First-principles data

At the MN15-L level, half-Heusler NbIrGe in F-43m shows a calculated smallest direct gap of 1.275 eV.
According to DFT-r2SCAN, Ti$_3$IrNi$_3$Si$_5$ in No. 160 (biaxial ε$_∥$ = +2%, (0001) plane) has a volume of 15.1 Å³/atom.
According to PET-OMAD-S (machine-learned potential), Mn$_5$CoNi in No. 160 (biaxial ε$_∥$ = -2%, (0001) plane) has a volume of 10.0 Å³/atom.
According to DFT-PBEsol, Na$_2$SiMoN$_4$ in No. 82 has a VRH shear modulus G of 45.95 GPa, a modulus of elasticity (Hill average) of 115.7 GPa, an elastic stiffness coefficient c$_{11}$ of 149.2 GPa, an elastic stiffness coefficient c$_{12}$ of 30.51 GPa and an elastic stiffness coefficient c$_{13}$ of 62.33 GPa.
As measured, NpMn2 (Laves phase, Fd-3m) has an ordered moment of 0.3 μB (polycrystal, for Np, 5 K, approximate, in applied field, neutron diffraction). At the SOGGA11 level, NpMn2 in Fd-3m shows a mean density of states in a window of roughly ±0.2 eV centred on E$_F$ of 2.803 states/eV per atom, a spin polarization near the Fermi level of -3.43 % and a largest local magnetic moment (spin contribution) of 0.542 μB.
According to DFT-r2SCAN, Cu$_2$CoS$_3$ in No. 59 (-0.5% strain applied along the [001] axis) has a lattice constant a of 3.749 Å, a lattice constant b of 11.23 Å, a length of lattice vector c of 5.087 Å, a theoretical density of 4.375 g/cm3, an average nearest-neighbor distance of 2.147 Å and a shortest center-to-vertex distance in the Cu coordination polyhedron of 2.229 Å.
When Li2MoO4 (R-3) is measured, the volume is 13.49 Å³/atom (150 K, diffraction). According to DFT-r2SCAN, spinel Li$_2$MoO$_4$ has a volume of 10.6 Å³/atom.
At the vdW-DF level, NbRuFeIn in No. 216 shows a volume of 16.1 Å³/atom.
According to rVV10, C10H10Cl2CdN6O2 in P-1 (remark: doubtful: the cell isn't fully relaxed) has a volume of 10.7 Å³/atom.
At the PBEsol+D3(BJ) level, C32H22CuN8O4S4 in P1 (at 4 GPa) shows a largest local magnetic moment (spin contribution) of 0.307 μB.
Experimentally, C2H5NO2 (P31) at ambient pressure has an optical gap of 4.86 eV (UV-vis transmission). At the HSE06+D3 level, γ-glycine (C$_2$H$_5$NO$_2$) in No. 144 (under an applied pressure of 4 GPa) shows a calculated energy band gap of 6.82 eV.
At the r2SCAN+D3(BJ) level, C$_4$H$_{11}$NO$_2$Te in No. 31 (under an applied pressure of 3 GPa) shows a volume of 7.7 Å³/atom.
At the PET-MAD-S 1.6 (machine-learned potential) level, CaPdSnGe in R3m (remark: without LO-TO splitting) shows a maximum zone-center phonon frequency (no LO-TO splitting) of 183 1/cm.
At the DFT-r2SCAN level, Hg$_3$Zn$_5$S$_6$Se$_2$ in No. 156 shows a volume of 22.6 Å³/atom.
According to DFT-PBEsol, BeGa$_2$SiN$_4$ in No. 121 has a bulk modulus of 206 GPa.
At the DFT-PBEsol level, Pd$_5$AuIn$_4$ in No. 123 (biaxial ε$_∥$ = +1%, (100) plane) shows a volume of 16.9 Å³/atom.